DFT results

PBE, from the Fermi surface gives HgSr5Ge2 (#140) an average plasma frequency ωp of 1.36 eV. r²SCAN, from the Fermi surface gives AuCs2Cl4 (#2) an average plasma frequency ωp of 2.39 eV. r²SCAN, from the Fermi surface gives AuCsCl3 (#127) an average plasma frequency ωp of 2.97 eV. PBE, from the Fermi surface gives CdBa4Ge6 (#187) an average plasma frequency ωp of 1.87 eV. r²SCAN+rVV10, from the Fermi surface predicts that cubic LaH2 has an average plasma frequency ωp of 4.01 eV. As measured, LaH2 (Fm-3m) has a plasma energy of 3.88 eV (film, ellipsometry). r²SCAN, from the Fermi surface predicts that NiZr5Sb9 (#85) has an average plasma frequency ωp of 2.79 eV. r²SCAN+rVV10, from the Fermi surface predicts that PdCa2H5 (#107) has an average plasma frequency ωp of 3.10 eV. r²SCAN, from the Fermi surface predicts that ScZr2Ga2 (P4/mbm) has an average plasma frequency ωp of 2.52 eV. r²SCAN+rVV10, from the Fermi surface gives Cd5Au3 (#140) an average plasma frequency ωp of 5.13 eV. r²SCAN, from the Fermi surface gives Ta3Pb2S6 (#164) an average plasma frequency ωp of 4.23 eV. r²SCAN, from the Fermi surface gives MgCoGe (P4/nmm) an average plasma frequency ωp of 4.54 eV. PBE, from the Fermi surface predicts that L12 TiCo3 (Pm-3m) has an average plasma frequency ωp of 4.67 eV. r²SCAN+rVV10, from the Fermi surface predicts that Pb2Y3Ge3 (#63) has an average plasma frequency ωp of 3.73 eV. r²SCAN, from the Fermi surface predicts that Sr3N (P63/mcm) has an average plasma frequency ωp of 2.82 eV. r²SCAN, from the Fermi surface predicts that Rh3Zr7 (#186) has an average plasma frequency ωp of 1.74 eV. r²SCAN, from the Fermi surface gives CrB-type NiB an average plasma frequency ωp of 5.09 eV.